## orthorhombic BiTaO4
HSE06 results
atomic volume: 14 Å³/atom
measured: volume = 13.72 Å³/atom (diffraction)

## LuTiO3I in C2/m, No. 12
r2SCAN+rVV10 results
remark: without LO-TO splitting
top zone-centre optical mode: 785 cm^-1

## CsGa7 in R-3m, No. 166
r2SCAN results
ΔHf: -0.2 eV per atom

## Ba5CdC12O12N12 in R-3
HSE06 results
calculated Eg^dir: 5.73 eV

## NaPbSeBr in P4/nmm, No. 129
DD-RSH-CAM with spin-orbit coupling results
calculated energy band gap: 1.2 eV

## CsSnCl3 in Cmcm
r2SCAN+rVV10 with independent particles and HSE06's gap, at long wavelengths results
long-wavelength birefringence in the independent-particle approximation: 0.191
long-wavelength refractive index (IPA): 2.00

## LiSi2BO6 in P2_1, No. 4
r2SCAN results
crystallographic density Dx: 2.50 g/cc
ΔE vs. competing phases: 33 meV per atom
cohesion energy: 6.23 eV per atom

## NaLiWO4 in Imma, No. 74
r2SCAN, of the electrons alone results
refractive index n: 1.708
birefringence Δn: 0.029

## Zr3Se4 in Cmmm
r2SCAN results
total magnetic moment per atom: 0.0 μB per atom

## KTiO2 in R-3m, No. 166, wavelength: 633, thickness: 10
PBEsol results
lowest principal plasma energy: 1.01 eV
width of the transparency window above the lowest plasmon: 1.17 eV
reflectivity at 633 nm: 36 %
plasmonic quality factor −ε1/ε2 at 633 nm: 0.00
lightness in CIE L*a*b* colour space: 43
a* (+ red, − green): 27

## Cd2CSe2Br4 in P2/m, No. 10
HSE06 results
calculated energy band gap: 2.3 eV

## KNa2AuTe in I4mm, No. 107, temperature: 300
PET-OMAD, anharmonic (SCPH), static frequency at 300 K (on a structure that the potential relaxed and DFT didn't) results
lowest static optical phonon frequency at Γ (SCPH, ML potential, 300 K): 49 cm^-1

## Sr7Ge2Te2S7 in Pmn2_1, No. 31
r2SCAN results
total magnetic moment per atom: 0.0 μB per atom

## SrSnAs in P4/nmm, No. 129
r2SCAN results
total magnetic moment per atom: 0.0 μB per atom

## NbO-type MoN
r2SCAN results
crystallographic density Dx: 7.98 g/cc
cohesion energy: 5.65 eV per atom
N(EF): 0.384 per eV per atom
measured: MoN (hexagonal): density = 9.18 g/cm³ (theoretical density)

## double perovskite Ba2InNbO6
r2SCAN results
ε_inf: 4.53
lowest zone-center optical phonon frequency: 65 cm^-1
wavenumber of the highest vibrational mode at the Brillouin zone center with TO–LO splitting: 797 cm^-1
mean wavenumber of the polar vibrational modes: 160 cm^-1